{"compound": "ordered Ge0.5Si0.5O2", "space_group": "#5", "method": "rigid-ion Morse (force field)", "volume [Å³ per atom]": 17.6}
{"compound": "K4Na4SiGe3As8", "space_group": "#5", "system": "biaxial ε_∥ = -2.4%, (001) plane", "method": "DFT (PBE)", "volume [Å³ per atom]": 28.3}
{"compound": "Cd2MnS3", "space_group": "Imm2", "system": "+0.75% uniaxial strain along [010]", "method": "CHGNet 0.3.0+D3(BJ) (machine-learned potential)", "volume [Å³ per atom]": 23.6}
{"compound": "L12 TaCo3", "space_group": "#221", "system": "biaxial ε_∥ = +1.5%, (110) plane", "method": "BLYP", "volume [Å³ per atom]": 12.8, "experiment": "unstrained TaCo3 (Pm-3m): volume 12.36 Å³/atom (diffraction)"}
{"compound": "Sc5InN6", "space_group": "Cmmm", "system": "-2% biaxial strain in the (001) plane", "method": "MACE-MPA-0 (machine-learned potential)", "volume [Å³ per atom]": 11.4}
{"compound": "In3PAs2", "space_group": "#44", "method": "PBEsol+D3(BJ)", "volume [Å³ per atom]": 26.9}
{"compound": "Sb", "space_group": "#221", "method": "PET-OMat-S (machine-learned potential)", "volume [Å³ per atom]": 29.6, "experiment": "volume 31.55 Å³/atom (diffraction)"}
{"compound": "RuNbO4", "space_group": "#65", "system": "+2.4% uniaxial deformation along [010]", "method": "DFT (PBEsol)", "volume [Å³ per atom]": 11.2}
{"compound": "NdLa", "space_group": "#166", "system": "biaxial ε_∥ = -1.5%, (0001) plane", "method": "DFT (PBE)", "volume [Å³ per atom]": 34.6}
{"compound": "Cu3Au-type PdCu3", "method": "EAM (force field)", "volume [Å³ per atom]": 12.7, "experiment": "volume 12.56 Å³/atom (diffraction)"}
{"compound": "HfTiNb2N4", "space_group": "#10", "method": "rev-vdW-DF2", "volume [Å³ per atom]": 10.6}
{"compound": "YSbTe4", "space_group": "#187", "system": "at p = 4.5 GPa", "method": "SevenNet-0 (machine-learned potential)", "volume [Å³ per atom]": 30.8}
{"compound": "MgAlCH", "space_group": "#123", "system": "-0.75% uniaxial deformation along [110]", "method": "RPBE", "volume [Å³ per atom]": 10.3}
{"compound": "TiO2", "space_group": "#154", "system": "biaxial ε_∥ = +0.8%, (0001) plane", "method": "Buckingham (force field)", "volume [Å³ per atom]": 21.5, "experiment": "unstrained TiO2 (P42/mnm): volume 10.38 Å³/atom (diffraction)"}
{"compound": "Cu3Au-type TaIr3", "method": "DFT (r2SCAN)", "volume [Å³ per atom]": 14.9, "experiment": "volume 14.70 Å³/atom (diffraction)"}
{"compound": "InGaAsSb", "space_group": "Pmm2", "method": "PET-OMAD-S (machine-learned potential)", "volume [Å³ per atom]": 28.4}